Simulation summary

monoclinic Mg3Sr2BaO6 in C2, #5 by HSEsol => directional harmonic mean hole mass ⟨1/mh*⟩⁻¹ 2.703 m₀, Hill-averaged shear modulus GH 41.78 GPa, VRH Young's modulus 109.2 GPa, maximum zone-centre vibrational frequency of the computational cell 669.2 cm⁻¹, formation energy referenced to the P3121 phases of BaMgO2 and SrMgO2 3.497 meV/atom, ν (Hill average) 0.307
monoclinic NiCo3Ru2 in Pm, #6, neutral B interstitial defect (B(i)), 36-atom cell by GAM => DOS near EF (about ±0.4 eV) 1.142 states/eV per atom, spin polarisation in the vicinity of the Fermi level -30.26 %, total magnetization of the cell 38.67 μ_B, highest spin moment of any atom 1.917 μ_B
tetragonal PdYCa2Sr in P4/mmm, #123, neutral Sr interstitial (Sr(i)), 30-atom cell, from the pure elements by PET-MAD-S 1.6 (machine-learned potential) => formation enthalpy -0.43 eV
monoclinic Bi2La4AsN2 in C2/m, #12, In dopant on a Bi site (In(Bi)), 1 in 6 by GGA-PBEsol => DOS near EF (about ±0.4 eV) 0.294 states/eV per atom
tetragonal Ru4YP2(001) in P4_2/mnm, #136, 9.4 Å film by HSE06 (remark: doubtful: it includes the strain energy of another functional's geometry) => surface energy per unit area 2.45 J/m2
Ni2GaO4 in I41/amd by AM05 => DOS near EF (about ±0.4 eV) 0.537 states/eV per atom, spin polarisation in the vicinity of the Fermi level 66.15 %, highest spin moment of any atom 1.146 μ_B
LaMo2Si2C in P4/mmm, N substituting for C, 25% N by r²SCAN => DOS near EF (about ±0.4 eV) 0.482 states/eV per atom
cubic ReRa2AgO6 in Fm-3m, #225 by SCAN (remark: doubtful: it includes the strain energy of another functional's geometry) => formation energy per atom -2.14 eV atom⁻¹
orthorhombic Cu2GeSSe2(100) in Cmc2_1, #36, 17.3 Å film by GGA-PBEsol => IP 4.76 eV
cubic niobium monoboride in Fm-3m, #225 by PBEsol+DMFT => maximum dynamically screened moment of a d shell in the paramagnetic state 0.024 μ_B, max. instantaneous d moment 1.640 μ_B, mass enhancement m*/m 1.047
μ-phase Ni6Ta7 by GGA-PBEsol => formation energy per atom -0.29 eV atom⁻¹
Hf7PdN8 in Cm, far pair by GGA-PBEsol (remark: doubtful: a label or description may not fit the structure that was computed) => DOS near EF (about ±0.4 eV) 0.235 states/eV per atom, binding energy Eb of the defect pair (negative for attraction) -0.481 eV
monoclinic In3Rh2La3(010) in C2/m, #12, 11.9 Å film by HSE06 => calculated electronic band gap 0.00 eV
In6PAs2Sb3 in P1, Sn substituting for In (site 5 of 6), 1 in 12 by r²SCAN+rVV10 (remark: doubtful) => substitution energy 0.77 eV
tetragonal AlFeGe in I4mm, #107 by r²SCAN (remark: doubtful: the average over energy may be far from the value at the Fermi level itself, and can even change the other way) => DOS near EF (about ±0.4 eV) 0.179 states/eV per atom, spin polarisation in the vicinity of the Fermi level 87.55 %
triclinic In6AsSb5 in P-1, #2 by HISS (remark: doubtful: this method may have relaxed the cell to another structure than the given one) => DOS near EF (about ±0.4 eV) 0.348 states/eV per atom
tetragonal Ti2Sr2AsSbOF2 in I4mm, #107 by r²SCAN => atomic volume 18.6 Å³/atom
antifluorite rubidium monoxide(110), 4.7 Å film by GGA-PBEsol => IP 2.06 eV
monoclinic Sb2AsS2 in C2/m, #12, C dopant on an As site (C(As)), 1 in 6 by r²SCAN+D3(BJ)-ATM => substitution energy 3.21 eV
hexagonal MnBa3N3(0001) in P6_3/m, #176, 13.6 Å film by GGA-PBEsol => work function Φ 2.33 eV
trigonal ordered Cs0.5Na0.5CdSb in P-3m1, #164 by GGA-PBEsol => formation energy per atom -0.36 eV atom⁻¹
monoclinic NaSbS2 in C2/c, (001) surface, 8.5 Å film by r²SCAN => calculated electronic band gap 0.98 eV; vs experimental value: bulk NaSbS2 (monoclinic, C2/c): band gap = 1.73 eV (powder, 300 K, UV-Vis diffuse reflectance)
orthorhombic GaTi3O(110) in Cmcm, #63, 8.9 Å film by HSE06 => calculated electronic band gap 0.00 eV; vs experimental value: bulk GaTi3O (Cmcm): band gap = 0 eV (metallic, no gap)
TlCdCrCl6 in P312 by LDA => highest spin moment of any atom 3.110 μ_B
trigonal Pb6S5Se in P-3m1, #164, neutral S monovacancy (V(S)) (site 1 of 3), 36-atom cell by AK13 => calculated widest band gap in the vicinity of the Fermi level 0.949 eV, calculated energy gap between occupied and unoccupied states 0.949 eV
monoclinic K4H2ClBr in P2/m, #10, neutral F interstitial defect (F(i)), 32-atom cell by r²SCAN (remark: doubtful: the result may have an error that comes from the set-up or the analysis) => highest spin moment of any atom 0.023 μ_B
monoclinic W4Mo2TaNb2 in C2/m, #12 by HISS => DOS near EF (about ±0.4 eV) 0.396 states/eV per atom
monoclinic ordered MgTe0.25S0.75 in Cm, #8 by GW (G0W0@r²SCAN) => calculated electronic band gap 3.60 eV
tetragonal Sn2Pd4La(001) in P4_2/mnm, #136, 4.2 Å film by r²SCAN => surface energy per unit area 1.12 J/m2
V2Te3, Bi dopant on a Te site (Bi(Te)) (site 1 of 3) in a sheet, 16.7% Bi by r²SCAN (remark: doubtful) => work function Φ 4.58 eV
Ga3AlPSb3 in P3m1, (11-20) surface, 6.3 Å film by LDA => electron affinity χ 4.62 eV
Rb2MoOBr5 in I4mm, Ta substituting for Mo, 1 in 4 by WC => calculated widest band gap in the vicinity of the Fermi level 0.530 eV, calculated energy gap between occupied and unoccupied states 0.530 eV